Computed values

Calculations on U2Rh2In [P4/mbm, #127] with HSE06 hybrid DFT yield a calculated band gap of 0.00 eV. In the lab, it shows a band gap of 0 eV (a metal, no gap).

With HISS, we obtain for silver hydrogen fluoride [P63/mmc, #194] (+0.8% equibiaxial strain in (0001)) a calculated lowest direct band-gap energy E_dir of 4.662 eV, an energy relative to the unstrained structure of 0.192 meV per atom and a mean in-plane stress (negative in compression) of 0.265 GPa.

Calculations on Hf4NiGa [P4/mcc] with SevenNet-0 (machine-learned potential) yield a B0 of 119 GPa.

With HSE06 hybrid DFT, we obtain for HfTi3O8 [P422, #89] (fixed HfZr3O8 cell) an absorption edge at α = 10 μm⁻¹ of 4.020 eV, a reflectance at 589 nm of 17.37 %, a n(589 nm) of 2.429, an extinction coefficient κ (λ = 589 nm) of 0.000, a n(193 nm) of 2.346 and an extinction coefficient κ (λ = 193 nm) of 1.389.

Calculations on MnFe5Ga4 [P4/mmm] (+2.25% shear strain between [100] and [001]) with DFT (PBEsol) yield a magnetic moment per atom of 0.44 μB per atom.

With EV93, we obtain for Pd2TeSe3 [Pc, #7] a near-Fermi-level density of states (DOS, window half-width ≈ 0.4 eV) of 0.585 states/eV per atom.

Calculations on HfSnS2Te2 [P-3m1] (-1% biaxial strain in the (0001) plane) with rev-vdW-DF2 (remark: doubtful) yield an energy relative to the unstrained structure of 1.998 meV per atom.

Calculations on Sn3Ge2Pb7 [P3m1, #156] with DFT-LDA (remark: doubtful: it includes the strain energy of another functional's geometry) yield a heat of formation of 0.24 eV per atom.

With rev-vdW-DF2, we obtain for V2Re2Se5Te3 [P3m1, #156] (remark: doubtful) a magnetic moment per atom of 0.13 μB per atom.

Calculations on AgCu2PS4 [I-42m] with DFT (PBEsol) yield a B0 of 85 GPa.

With rev-vdW-DF2, we obtain for WTiS2Se2 [P-6m2, #187] (-2.4% equibiaxial strain in (0001)) an energy relative to the unstrained structure of 16.11 meV per atom and a mean in-plane stress (negative in compression) of -5.526 GPa.

Calculations on Al3Mo2Cu [P4/mmm, #123] with PET-OMat-S (machine-learned potential) yield a V/N of 15.0 Å³ per atom.